First-principles data

At the r2SCAN level, substitutional Na on the Ti site (site 3 of 3) in Ti5Al2C3 MAX phase (substitution level 1/20) shows a N(E) within ~0.4 eV of E_F of 0.393 states/eV per atom.
In the lab, undoped Cu2ZnSnSe4 (I-4) shows a band gap of 1.0 eV. According to HLE17, substitutional Au on the Sn site in kesterite-type Cu2ZnSnSe4 (substitution level 1/5) has a calculated largest gap near E_F of 0.247 eV and a calculated energy separation between the highest filled and lowest empty states of 0.000 eV.
According to HSE06, a (110)-oriented post-perovskite NaCoF3 surface (t_film = 5.7 Å) has a highest spin magnetic moment among all atomic sites of 2.669 Bohr magnetons.
At the PET-OMat-S (machine-learned potential) level, SrLaCo (Cmcm) shows a bulk modulus of 14 GPa.